First-principles data

trigonal Re$_{2}$Mo$_{2}$S$_{2}$Se$_{5}$Te [P3m1], superlattice with a 4 + 4 repeat
functional: PBE+D3(BJ)
average volume per atom: 19 Å³ per atom

SnMoNi6 [P21/m], 2 + 2 superlattice
functional: PBEsol
average volume per atom: 12 Å³ per atom

2H delafossite CuGaO$_{2}$
functional: PBEsol
average volume per atom: 11 Å³ per atom
measured: CuGaO2 (R-3m): volume 11.32 Å³/atom (diffraction)

GeC3 [P-4m2]
functional: r²SCAN
average volume per atom: 9 Å³ per atom

wurtzite InSb [P6$_{3}$mc]
functional: r²SCAN
average volume per atom: 35 Å³ per atom
measured: InSb (F-43m): volume 33.85 Å³/atom (diffraction)

orthorhombic TaVCo$_{6}$ [Cmmm], superlattice with a 1 + 1 repeat
functional: MACE-MPA-0 (machine-learned potential)
average volume per atom: 12 Å³ per atom

Pd [Fm-3m]
functional: r²SCAN
average volume per atom: 15 Å³ per atom
measured: volume 14.71 Å³/atom (diffraction)

trigonal InSn [P3m1], superlattice with a 4 + 4 repeat
functional: r²SCAN
average volume per atom: 27 Å³ per atom

tetragonal Sn$_{2}$Pb$_{2}$Se$_{2}$TeS [P4/mmm], superlattice with a 1 + 1 repeat
functional: PBE
average volume per atom: 29 Å³ per atom

L10 PdPt [P4/mmm], 1 + 1 superlattice
functional: LDA
average volume per atom: 14 Å³ per atom

trigonal AgPt [P3m1], superlattice with a 4 + 4 repeat
functional: PET-MAD-S 1.6 (machine-learned potential)
average volume per atom: 16 Å³ per atom

AlGaN2 [Pmn21], 4 + 4 superlattice
functional: MACE-MPA-0 (machine-learned potential)
average volume per atom: 11 Å³ per atom

orthorhombic ZrMoGe$_{2}$Si$_{2}$ [Amm2]
functional: r²SCAN
average volume per atom: 16 Å³ per atom

monoclinic Hf$_{4}$CN$_{3}$ [C2/m]
functional: PBEsol
average volume per atom: 12 Å³ per atom

trigonal MgCdZn$_{2}$O$_{4}$ [P3m1], superlattice with a 3 + 3 repeat
functional: PBEsol
average volume per atom: 13 Å³ per atom

tetragonal KLaTiRuO$_{6}$ [P4/mmm], superlattice with a 2 + 2 repeat
functional: MACE-MPA-0 (machine-learned potential)
average volume per atom: 12 Å³ per atom

orthorhombic MoWB$_{8}$ [Pmmm], superlattice with a 1 + 1 repeat
functional: r²SCAN
average volume per atom: 9 Å³ per atom

InAlNSb [P3m1]
functional: PBE
average volume per atom: 22 Å³ per atom

tetragonal Zn$_{2}$SeS [P$\bar{4}$m2]
functional: PBE
average volume per atom: 22 Å³ per atom

PbZrO3 [P4mm]
functional: SevenNet-l3i5 (machine-learned potential)
average volume per atom: 15 Å³ per atom
measured: PbZrO3 (Pbam): volume 14.27 Å³/atom (100 K, diffraction)

orthorhombic Ga$_{2}$PAs [Pmn2$_{1}$]
functional: GFN1-xTB (tight binding)
average volume per atom: 23 Å³ per atom

hexagonal Ag$_{3}$Au$_{3}$Sn$_{2}$ [P$\bar{6}$m2]
functional: r²SCAN
average volume per atom: 19 Å³ per atom

orthorhombic Cu$_{3}$TeSe [Pmm2], superlattice with a 3 + 3 repeat
functional: PET-OMat-S (machine-learned potential)
average volume per atom: 18 Å³ per atom

HfZrCN [C2/m], 1 + 1 superlattice
functional: r²SCAN
average volume per atom: 12 Å³ per atom

CuAu-ordered GaAlAs$_{2}$ [P$\bar{4}$m2]
functional: PBEsol
average volume per atom: 23 Å³ per atom

orthorhombic CrMo [Cmmm], superlattice with a 1 + 1 repeat
functional: r²SCAN
average volume per atom: 14 Å³ per atom

trigonal Ta$_{2}$CuAgS$_{4}$ [P3m1], superlattice with a 2 + 2 repeat
functional: vdW-DF-cx
average volume per atom: 17 Å³ per atom

rhombohedral Zn$_{3}$S$_{2}$Se [R3]
functional: PBEsol
average volume per atom: 20 Å³ per atom

InAl3As2P2 [Pmm2], 2 + 2 superlattice
functional: CHGNet 0.3.0 (machine-learned potential)
average volume per atom: 23 Å³ per atom

anatase HfO$_{2}$
functional: PBEsol
average volume per atom: 14 Å³ per atom
measured: HfO2 (P21/c): volume 11.53 Å³/atom (diffraction)

Y3GaC [Pm-3m]
functional: r²SCAN
average volume per atom: 23 Å³ per atom

orthorhombic CaSrSi [Pnma]
functional: PBE
average volume per atom: 31 Å³ per atom
measured: volume 30.63 Å³/atom (diffraction)